Simulation summary

## YWN3 (space group R3c), at 5 GPa
r2SCAN results
static k value: 70

## Sr2AlO3H (space group I4mm), -1.5% biaxial strain in the (110) plane
PBEsol results
remark: without LO-TO splitting
highest-frequency Γ mode without LO–TO splitting: 972 cm^-1

## NaIF2 (space group P6_3/mmc)
PBEsol+D3(BJ) results
heat of formation: -2.0 eV per atom

## InAgAs2 (space group P2/m)
optB88-vdW results
remark: doubtful
Fermi velocity averaged over the Fermi surface: 6.580 10⁵ m/s

## TiPd2In (space group Fm-3m)
HISS results
volume: 16 Å³/atom

## GaBNSb (space group P3m1)
PET-OMat-S (machine-learned potential) results
lowest optical phonon frequency at Γ (imaginary shown as negative): 71.18 cm^-1

## MgCdS2 (space group R3m)
r2SCAN results
volume: 24 Å³/atom

## AgInBr2I2 (space group P1)
PBEsol results
static k value: 6

## CuSnF6 (space group P-1), -4.5% uniaxial strain along [010], other dimensions held
HSE06 results
net magnetization: 0.1 μB per atom

## BaZrSb2O8 (space group P-3m1)
SevenNet-l3i5 (machine-learned potential) results
volume: 19 Å³/atom

## Cu2PbTe3 (space group Imm2)
rev-vdW-DF2 results
density of states within about 0.2 eV of the Fermi energy: 0.665 states/eV per atom

## RbAgAlF6 (space group C2)
r2SCAN results
remark: without LO-TO splitting
highest-frequency Γ mode without LO–TO splitting: 618 cm^-1

## CsMg4P2As (space group P4/mmm)
PBEsol results
CBM effective mass: 0.34 m_0

## Sc2MoC2 (space group C2/c)
optB88-vdW results
remark: doubtful: it includes the strain energy of another functional's geometry
heat of formation: -0.6 eV per atom

## LuScIn2N4 (space group Cmmm)
HSE06 results
heat of formation: -0.8 eV per atom

## CrRh2Sn (space group I4/mmm)
optB86b-vdW results
volume: 15 Å³/atom

## BaSeS (space group Cmcm)
r2SCAN+D3(BJ) results
directionally averaged hole effective mass (harmonic mean): 0.653 m_0

## TaNbV3 (space group Cm)
r2SCAN results
volume: 15 Å³/atom

## Mo2SiP (space group Pmn2_1)
PBEsol results
bulk modulus: 222 GPa

## double perovskite Ba2YSbO6 (space group Fm-3m)
HSE06 results
theoretical band-gap energy: 5.8 eV

## 2H-YCuO2, +1.2% shear strain between [11-20] and [1-100]
DD-r2SCANH+SOC results
theoretical band-gap energy: 4.5 eV
experiment: unstrained YCuO2 (phase not stated): optical gap 3.5 eV

## LaAuAs (space group P63/mmc), on the lattice of LaPdAs
HSE06 results
remark: without LO-TO splitting
highest-frequency Γ mode without LO–TO splitting: 204 cm^-1

## IrCuAl4 (space group P4/mcc)
HSE06 results
volume: 16 Å³/atom

## PtS2O8 (space group C2/m)
rVV10 results
bulk modulus: 22 GPa

## Cd2Zn2S3Se (space group Amm2)
mBJ results
directionally averaged hole effective mass (harmonic mean): 0.556 m_0

## Hf2N2O (space group C2/m)
SevenNet-l3i5 (machine-learned potential) results
volume: 14 Å³/atom

## wurtzite cadmium(II) selenide (space group P6_3mc)
mBEEF results
theoretical minimum direct energy gap: 1.266 eV
experiment: band gap 1.7 eV (300 K)

## Mo3Al5 (space group Fmm2), on the lattice of Ti3Al5
r2SCAN results
density of states within about 0.2 eV of the Fermi energy: 0.450 states/eV per atom

## Zr2PdAl3 (space group R-3m)
PET-OMat-S (machine-learned potential) results
remark: without LO-TO splitting
highest-frequency Γ mode without LO–TO splitting: 440 cm^-1

## CaNi3Al2 (space group P6/mmm)
r2SCAN results
lowest optical phonon frequency at Γ (imaginary shown as negative): 16.88 cm^-1

## AgSbO2 (space group Pnma)
PBEsol results
remark: doubtful
static k value: 26

## CaIrO3-type magnesium metasilicate, +2% uniaxial strain along [010], other dimensions held
r2SCAN results
remark: without LO-TO splitting
highest-frequency Γ mode without LO–TO splitting: 819 cm^-1
experiment: unstrained MgSiO3 (R-3): highest zone-centre phonon 802 cm⁻¹ (powder, 293 K, Raman spectroscopy)